Calculated properties

formula  symmetry  case  theory  remark  result  measured
wurtzite mercury telluride  -  +2.4% biaxial strain in the (11-20) plane  DFT (PBE)  -  cell volume per atom 37.9 Å^3/atom  unstrained HgTe (F-43m): volume 33.85 Å³/atom (diffraction)
O3-NaScO2  R-3m, rhombohedral  +3% biaxial strain in the (0001) plane  CHGNet 0.3.0 (machine-learned potential)  -  E_strain 14.65 meV atom⁻¹; direction-averaged in-plane stress σip (positive for tension) 6.248 GPa  -
alpha-sodium aluminate  -  -  PBE+D3  -  electron effective mass m* 0.38 m_0  -
Ti3Co3Ge2Si  P-6, hexagonal  at 8 GPa  DFT (PBEsol)  -  lattice parameter a 5.950 Å; length of lattice vector c 3.681 Å; ρ 7.264 g cm⁻³; average nearest-neighbour interatomic distance 2.367 Å; min. Ge–1NN distance 2.329 Å; first-shell Ge bond distance (max.) 2.594 Å  -
Li2MnO2F  Cc  +1% biaxial strain in the (001) plane  DFT (PBEsol)  -  magnetic moment 0.67 μB per atom  -
GaNbTe2  P-3m1  on the lattice of ScNbTe2  optB86b-vdW  -  calculated band gap 0.00 eV  -
CdSiN2  R3m, rhombohedral  -0.5% biaxial strain in the (0001) plane  DFT (PBEsol)  -  lowest Γ-point phonon frequency excluding acoustic modes (imaginary reported as negative) 113.7 cm⁻¹  -
Sc6InN7  C2/m, monoclinic  +2.25% shear strain between [010] and [100]  DFT (PBE)  -  E_strain 2.880 meV atom⁻¹; σ_shear 3.504 GPa  -
3C-aluminum nitride  -  +1.6% biaxial strain in the (110) plane, other dimensions held  DFT (PBE)  without LO-TO splitting  highest optical phonon frequency at Γ 614 cm⁻¹  AlN (F-43m): highest zone-centre phonon 646 cm⁻¹ (film, infrared spectroscopic ellipsometry)
Cs2AuInI6  P4/mmm, tetragonal  -  DFT (PBEsol)  -  lattice parameter a 5.824 Å; length of lattice vector c 11.75 Å; ρ 5.578 g cm⁻³; average nearest-neighbour interatomic distance 3.140 Å  -
MgCd2Se3  P63mc  -  DFT (PBE)  -  ρ 4.662 g cm⁻³; average nearest-neighbour interatomic distance 2.641 Å; lattice parameter a 4.344 Å; length of lattice vector c 21.19 Å  -
TlSbPBr  R3m  -  PET-OMAD-S (machine-learned potential)  -  cell volume per atom 27.5 Å^3/atom  -